Simulation summary

When Tl2Pb2Se3 (R-3m) is calculated with DFT-HSE06, the calculated E_g^dir is 0.63 eV.
When CrP2 (Pnnm) is calculated with r2SCAN+rVV10, the ρ is 4.21 g/cm³, the energy above the convex hull of competing phases is 10 meV atom⁻¹ and the cohesive energy E_c is 4.05 eV/atom.
We ran DFT-r2SCAN on palmierite-type Pb3V2O8 and found that its magnetic moment is 0.00 μB per atom.
We ran r2SCAN+U on Mg2NiIrO6 (R3) and found that its magnetic moment is 0.10 μB per atom.
When BaPt2Ga3 (P6/mmm) is calculated with DFT-r2SCAN, the average volume per atom is 20.1 Å^3/atom.
When modified-fluorite RuO2 is calculated with DFT-r2SCAN, the average volume per atom is 9.5 Å^3/atom. Experimentally, RuO2 (P42/mnm) has a volume of 10.46 Å³/atom (diffraction).
We ran DFT-PBE on LiCr2F6 (R3) and found that its magnetic moment is 0.78 μB per atom.
When Ta6NiGe (Pm-3) (treated as non-magnetic) is calculated with DFT-r2SCAN, the enthalpy of formation is -0.08 eV/atom.
When FeVO4 (F-43m) is calculated with DFT-PBE, the maximum local magnetic moment is 3.43 Bohr magnetons, the μ_0M is 0.00 T and the magnetic energy difference ΔE = E_other − E_FM (lowest-energy other order) is -66 meV per magnetic atom. When FeVO4 (P-1) is measured, the ordered moment is 4.51 μB (for Fe, the largest of three sites, along the ellipse's major axis, at 2 K, by neutron diffraction).
We ran G0W0 with spin-orbit coupling on ZnTaO3F (P-1) and found that its calculated bandgap energy is 6.38 eV.
When NH4P (P2_1/c) is calculated with DFT-r2SCAN, the magnetic moment is 0.00 μB per atom.
When Li2MnSn (F-43m) is calculated with DFT-r2SCAN, the ρ is 4.43 g/cm³ and the cohesive energy E_c is 2.73 eV/atom.
We ran PBE0 on Tl3ScF6 (P2_1/c) and found that its calculated bandgap energy is 5.89 eV.
We ran PET-OMATPES, in a cluster expansion on structures that the potential relaxed and DFT didn't on Mn4Ni3Cu3Si2 (P-6m2) (pair: Cu Ni) and found that its disordering temperature from a cluster expansion fitted to a machine-learning potential is 200 K, its onset temperature of the fully disordered phase (ML-potential cluster expansion) is 220 K, its antisite fraction at 1000 K from an MLIP-based cluster expansion is 50 % and its ordering energy from an MLIP-based cluster expansion is 7 meV atom⁻¹.
When TiS2 (P-3m1) is calculated with DFT-PBE, the enthalpy of formation is -1.30 eV/atom. Measurements on TiS2 (P-3m1) find a formation enthalpy of -97.3 kcal/mol, or -1.41 eV/atom (α, 298 K).
We ran DFT-PBE on Sc4ZrAlSi4 (Amm2) and found that its magnetic moment is 0.00 μB per atom.
When CsLiHg2Br6 (P1) is calculated with r2SCAN+rVV10, the calculated bandgap energy is 2.58 eV.
When RhBi3 (Pnma) is calculated with r2SCAN+D4, the average volume per atom is 27.1 Å^3/atom.
We ran DFT-r2SCAN on PrMg5Pt4 (Amm2) (remark: 4f moments left out) and found that its magnetic moment is 0.00 μB per atom.
When Ra2MnIF5 (Immm) is calculated with DFT-HSE06, the magnetic moment is 0.00 μB per atom.
When Ca2H(BH4)3 (P1) is calculated with DFT-r2SCAN, the ρ is 1.09 g/cm³, the energy above the convex hull of competing phases is 38 meV atom⁻¹ and the cohesive energy E_c is 3.34 eV/atom.
We ran DFT-r2SCAN on Y2Os3Al (R-3m) and found that its enthalpy of formation is -0.41 eV/atom.
We ran DFT-r2SCAN on V3O5(OH) (Pmn2_1) and found that its maximum local magnetic moment is 1.21 Bohr magnetons, its μ_0M is 0.51 T, its absolute spin polarisation at the Fermi level is 100 % and its magnetic energy difference ΔE = E_other − E_FM (lowest-energy other order) is 82 meV per magnetic atom.
We ran DFT-r2SCAN on Nb7O11 (P-4m2) and found that its calculated bandgap energy is 0.00 eV.